First-principles data

formula; symmetry; case; experiment; method; remark; result
Mn2Fe2SiP; P21/m; -; -; r2SCAN; the magnetic order is undecided; "maximum atomic magnetic moment μ_max 3.27 μB; magnetization 1.48 T; absolute spin polarisation at the Fermi level 44 %; energy advantage of parallel spin alignment over the best alternative arrangement 2 meV per magnetic atom"
beta-AuSe; -; -; -; r2SCAN+rVV10; the crystal is unstable; energy released on O₂ uptake 2.14 eV per molecule
KHCl2; P63/mmc; -; -; rev-vdW-DF2; -; mean atomic volume 29.3 Å³ per atom
Sr₃BrF₅; Cmcm, #63; -; -; PBE; -; calculated energy gap 5.19 eV
TaI₄; C2/m, #12; -; -; HSE06; -; "calculated minimum direct band gap 1.18 eV; calculated Eg (with SOC) 0.93 eV"
RbNbO₃; P6₃/mmc, #194; -; -; r2SCAN; -; total magnetic moment per atom 0.00 μB/atom
Ni3S4; Fd-3m; -; formation enthalpy -301.2 kJ/mol (298 K); PBE; -; ΔEf -0.39 eV per atom
PbScF₅; P4/nmm, #129; -; -; HSE06; -; calculated minimum direct band gap 6.82 eV
RbLiS; P4/nmm, #129; -; -; r2SCAN; -; "mass density 2.91 g/cm³; decomposition energy ΔEd (compound minus competing phases) -27 meV/atom"
Li7Ag; Cmmm; -; -; r2SCAN; -; mean atomic volume 18.4 Å³ per atom
HfIr₃B₄; P6₃/m, #176; -; -; r2SCAN; -; total magnetic moment per atom 0.00 μB/atom
CrTa₃O₆; P6₃/mcm, #193; -; -; PBE; -; mean atomic volume 11.6 Å³ per atom
CdMn₂O₄; I4₁/a, #88; -; CdMn2O4 (I41/amd): density 5520 kg/m³; PBE; -; "mass density 5.58 g/cm³; cohesive energy 4.50 eV per atom"
PrCr2Si2C; P4/mmm; -; -; PBE; 4f moments left out; total magnetic moment per atom 0.26 μB/atom
Ti₆Co₁₆Si₇; R3̄m, #166; -; -; r2SCAN; -; ΔEf -0.59 eV per atom
LiIrF₄; P2/c, #13; spin-unpolarized; -; r2SCAN; -; calculated energy gap 2.18 eV
HgSiO3; Pnma; -; -; r2SCAN; -; "mass density 6.48 g/cm³; decomposition energy ΔEd (compound minus competing phases) 46 meV/atom; cohesive energy 4.66 eV per atom"
VOF; Pna2₁, #33; -; -; r2SCANh; -; calculated energy gap 1.14 eV
Cs₂NaInH₆; Fm3̄m, #225; -; -; r2SCAN; -; ΔEf -0.21 eV per atom
CsCoO2; Cc; -; -; r2SCAN+U; -; mean atomic volume 18.1 Å³ per atom
LuBi₂O₄I; P4/mmm, #123; -; volume 17.89 Å³/atom (diffraction); r2SCAN, at 300 K with vibrations; -; r2SCAN volume at room temperature including vibrational effects 18.47 Å³ per atom
RbCu₄Se₃; P4/mmm, #123; -; -; r2SCAN; -; K0 45 GPa
Rb₃Lu₃Te₂S₄; P3̄m1, #164; -; -; r2SCAN+rVV10; -; mean atomic volume 28.8 Å³ per atom
MnCN2; Pnnm; -; -; r2SCAN; -; "maximum atomic magnetic moment μ_max 4.23 μB; magnetization 0.00 T; energy advantage of parallel spin alignment over the best alternative arrangement -70.9 meV per magnetic atom"